Calculated properties

We ran HSE06 on CuGeAsS (Pca21, orthorhombic) and found that its calculated direct band gap is 1.19 eV and its calculated band-gap energy (incl. SOC) is 1.00 eV.
We ran HSE06 on Cu2CdSiTeS3 (Cm, monoclinic) and found that its calculated direct band gap is 1.84 eV, its crystal density is 4.76 g cm⁻³ and its energy above the convex hull of competing phases is 47 meV per atom.
We ran HSE06 on zinc blende gallium phosphide (F-43m, cubic) and found that its calculated direct band gap is 2.87 eV. As measured, it has a smallest direct gap of 2.78 eV (E0 end point of the alloy series).
We ran HSE06 on Sr2CeO4 (Pbam) and found that its calculated direct band gap is 4.27 eV.
When MgCdSi2As4 (I-4) is calculated with HSE06, the calculated direct band gap is 1.90 eV.
We ran HSE06 on ScIn(BO3)2 (R-3, rhombohedral) and found that its calculated direct band gap is 6.31 eV, its crystal density is 4.50 g cm⁻³ and its energy above the convex hull of competing phases is -2 meV per atom.
We ran HSE06 on Mg3In2S6 (magnesium indium sulfide) (C2/m, monoclinic) and found that its calculated direct band gap is 2.65 eV, its calculated band-gap energy (incl. SOC) is 2.28 eV, its crystal density is 3.71 g cm⁻³ and its energy above the convex hull of competing phases is 75 meV per atom.
We ran PBE0 on Li2SiO3 (lithium metasilicate) (Cmc21, orthorhombic) and found that its calculated direct band gap is 8.24 eV, its crystal density is 2.54 g cm⁻³ and its energy above the convex hull of competing phases is -38 meV per atom. Experimentally, Li2SiO3 (Cmc21) has a density of 2.52 g/cm³.
We ran HSE06 on BeSnAsP (Cc, monoclinic) and found that its calculated direct band gap is 1.54 eV, its calculated band-gap energy (incl. SOC) is 1.33 eV, its crystal density is 4.65 g cm⁻³ and its energy above the convex hull of competing phases is 10 meV per atom.
We ran HSE06 on AlSiTe (R-3m, rhombohedral) and found that its calculated direct band gap is 1.96 eV.
We ran HSE06 on Sr3P2O2S6 (C2/m, monoclinic) and found that its calculated direct band gap is 2.87 eV, its crystal density is 3.25 g cm⁻³ and its energy above the convex hull of competing phases is 137 meV per atom.
We ran HSE06 on M-fergusonite lutetium niobate and found that its calculated direct band gap is 5.32 eV.
When Ag2SnTe2Se (Cc) is calculated with HSE06, the calculated direct band gap is 0.31 eV.
When LiSrSb (lithium strontium antimonide) (Pnma, orthorhombic) is calculated with HSE06, the calculated direct band gap is 1.15 eV.
When MgCdPo2 (R3m) is calculated with HSE06, the calculated direct band gap is 0.88 eV.
When NaAuF4 (sodium tetrafluoroaurate) (I4/mcm, tetragonal) is calculated with PBE0, the calculated direct band gap is 5.24 eV, the crystal density is 5.70 g cm⁻³ and the energy above the convex hull of competing phases is -85 meV per atom. In experiments on NaAuF4 (I4/mcm), the density is 5.88 g/cm³ (KBrF4 type, powder, X-ray density).